Simulation summary

aluminum hafnium sulfide Al2HfS4 (P3m1, no. 156) by r2SCAN+rVV10 → magnetization M 0.00 Bohr magnetons per atom
thorium manganese phosphide ThMn2P2 (P21/m, no. 11) by r2SCAN → crystallographic density D_x 8.28 g/cm3, cohesive energy of the solid 4.67 eV atom⁻¹, DOS(E_F) 0.537 per eV per atom
SbBrCl2 (P21/m, no. 11) by r2SCAN+rVV10 → magnetization M 0.00 Bohr magnetons per atom
Ba4NI4F (I222, no. 23) by evGW0 → computed band gap E_g 3.19 eV
intermetallic GdPtSn (Pnma, no. 62) by r2SCAN → atomic volume 22.2 Å³ per atom
intermetallic Fe5Rh7Sn4 (I222, no. 23) by PBE → magnetization M 1.04 Bohr magnetons per atom
zinc beryllium nitride ZnBe5N4 (R3m, no. 160) by r2SCAN → atomic volume 7.5 Å³ per atom
rubidium tetrabromopalladate (P4/mmm, no. 123) by PBE → formation energy -1.21 eV atom⁻¹
K2NaAlF6 (Fm-3m) by PBEsol, at 300 K with vibrations → mean atomic volume at T = 300 K from the PBEsol functional with lattice vibrations 13.85 Å³ per atom; vs experiment: volume = 13.36 Å³/atom (diffraction)
hafnium tin selenide HfSnSe3 (Pnma, no. 62) by r2SCAN+rVV10 → magnetization M 0.00 Bohr magnetons per atom
lithium perchlorate (I41/amd, no. 141) by r2SCAN → atomic volume 11.8 Å³ per atom; vs experiment: LiClO4 (Pnma): volume = 12.05 Å³/atom (diffraction)
Fe3(HPO4)2(OH)5·2H2O (Cm, no. 8) by r2SCAN+U+rVV10 (remark: the magnetic order is undecided) → maximum on-site magnetic moment 4.01 Bohr magnetons, magnetization 0.22 T, energy advantage of parallel spin alignment over the best alternative arrangement -73.9 meV per magnetic atom